monoclinic TiZr5Ca6F36 in #12 | PBE0 | theoretical band gap: 8.0 eV
trigonal AlCsGeO4 in #159 | PBE | theoretical band gap: 3.8 eV
hexagonal TcBr3 in #189 | HSE06 | theoretical band gap: 1.4 eV
ilmenite NaSbO3 in R-3 | HSE06 | theoretical band gap: 4.4 eV [measured: band gap = 3.6 eV (ilmenite)]
paraelectric Sn2P2S6 | r²SCAN+rVV10 | volume: 23 Å³/atom [measured: volume = 22.66 Å³/atom (diffraction)]
rhombohedral UYO4 in #166 | PBE | density: 8.39 g/cm³ | energy above competing phases: -19 meV/atom | cohesive energy: 7.28 eV/atom | states at Fermi level: 0.59 per eV per atom
TlZnPS4 in I222 | r²SCAN+rVV10 | density: 4.10 g/cm³ | energy above competing phases: 28 meV/atom | cohesive energy: 3.39 eV/atom
orthorhombic CoNa2O3 in #63 | r2SCAN | largest atomic moment: 1.88 μB | magnetisation: 0.00 T | lead of parallel spins over the best other order: -45 meV per magnetic atom